Computed values

Calculations on a sheet of In2SeS (-1.2% biaxial strain in its plane) with hybrid DFT (HSE06) yield a computed lowest direct band-gap energy E_dir of 2.880 eV.
With HSE06@PBE, we obtain for Ca2SbH (#187) (under an applied pressure of 6 GPa) a computed lowest direct band-gap energy E_dir of 2.504 eV.
Calculations on Li2PdO2 (#71) (-1.5% [010] uniaxial strain) with GW (G0W0@PBEsol) yield a computed lowest direct band-gap energy E_dir of 3.414 eV.
In the lab, unstrained AlN (2H, P63mc) shows a band gap of 6.2 eV (300 K). With HSE06@PBE, we obtain for AlN (+0.5% [1-100] uniaxial strain) a computed lowest direct band-gap energy E_dir of 5.500 eV.
Experimentally, Si3N4 (c (cubic), Fd-3m) has a band gap of 4.8 eV. Calculations on β-Si3N4 (#176) with mBJ yield a computed lowest direct band-gap energy E_dir of 5.896 eV.
Calculations on GeC7 (#215) with HSEsol yield a computed lowest direct band-gap energy E_dir of 3.435 eV.
In experiments on Cd2ZnSe3 (alloy, P63mc), the band gap is 1.99 eV (295 K, photoluminescence). Calculations on Cd2ZnSe3 (#119) with DFT (PBE) yield a computed lowest direct band-gap energy E_dir of 0.603 eV.
With PBE0@PBE, we obtain for a nanosheet of WS2 (+4.5% uniaxial strain along the shortest lattice vector) a computed lowest direct band-gap energy E_dir of 2.679 eV.